First-principles data

formula & symmetry & lab value & method & average volume per atom [Å3/atom] \\
\hline
PtPd$_3$Y$_2$Ba$_2$ & Pmm2, orthorhombic & - & r²SCAN & 26.8 \\
In$_2$TeO$_6$ & P4$_2$/mnm, tetragonal & - & r2SCAN+rVV10 & 12.3 \\
BeCa$_2$As$_2$ & Ibam, orthorhombic & - & r2SCAN+rVV10 & 21.6 \\
AgPdBa$_2$ & P2$_1$/m, monoclinic & - & r²SCAN & 33.5 \\
Ti$_4$Ge$_2$N$_3$ & P$\bar{3}$m1, trigonal & - & r²SCAN & 11.8 \\
NdRh2In7 & I4/mmm & - & r²SCAN & 22.9 \\
CsCo2P2 & I4/mmm & - & r2SCAN+rVV10 & 19.3 \\
Si$_{11}$N$_{12}$ & I$\bar{4}$3m, cubic & - & r²SCAN & 11.6 \\
Ir$_2$Rh$_2$Os & P6$_3$/mmc, hexagonal & - & r²SCAN & 14.0 \\
Li$_2$TeO$_4$ & C2/c, monoclinic & Li2TeO4 (P4122): volume = 10.82 Å³/atom (diffraction) & DFT-LDA & 10.4 \\
MnNiSr$_2$O$_6$ & P$\bar{3}$m1, trigonal & - & r2SCAN+U & 12.2 \\
Heusler PbPd$_2$Y & Fm$\bar{3}$m, cubic & volume = 19.46 Å³/atom (diffraction) & r²SCAN & 20.0 \\
SnO & I4$_1$/a, tetragonal & SnO (P4/nmm): volume = 18.13 Å³/atom (296 K, diffraction) & r²SCAN & 20.4 \\
CaIn2O4 & Fd-3m & - & r²SCAN & 14.3 \\
HgNa$_2$Cl$_4$ & Pbam, orthorhombic & - & r2SCAN+rVV10 & 23.4 \\
Sc$_3$BaSb & I4/mmm, tetragonal & - & r2SCAN+rVV10 & 29.8 \\
Hf8Ge13Te3 & P-1 & - & r²SCAN & 19.2 \\
Sr$_3$H$_{10}$B$_2$F$_2$ & C2/m, monoclinic & - & r2SCANh & 11.0 \\
Bi$_2$RbBr$_7$ & P$\bar{1}$, triclinic & - & r2SCAN+rVV10 & 35.0 \\
HoIrGa & Pnma & - & r²SCAN & 18.6 \\
Pb$_5$Pd$_4$ & R$\bar{3}$m, rhombohedral & - & r²SCAN & 23.5 \\
HfNi2Sb2Tb & P-4m2, tetragonal & - & r²SCAN & 19.8 \\
GaCuCo & P2/m, monoclinic & - & r²SCAN & 11.7 \\
beta-La & - & volume = 37.03 Å³/atom (diffraction) & GGA-PBE & 36.9 \\
orthorhombic perovskite TiCaO$_3$ & - & volume = 11.18 Å³/atom (298 K, diffraction) & r2SCAN+rVV10 & 11.1 \\
W$_3$V$_7$Si$_6$ & P$\bar{6}$2m, hexagonal & - & r²SCAN & 13.3 \\
SnGa$_2$InAu$_2$ & R3m, rhombohedral & - & r2SCAN+rVV10 & 21.5 \\
AlSrGeH & P3m1, trigonal & - & r²SCAN & 19.4 \\
ZnCaSrF$_6$ & Cmcm, orthorhombic & - & r²SCAN & 13.4 \\
Li$_5$O$_3$H & Cm, monoclinic & - & r²SCAN & 8.1 \\
Ga$_2$Lu & Imma, orthorhombic & - & GGA-PBEsol & 18.6 \\
PtGaGe & Pnma & - & r²SCAN & 16.6 \\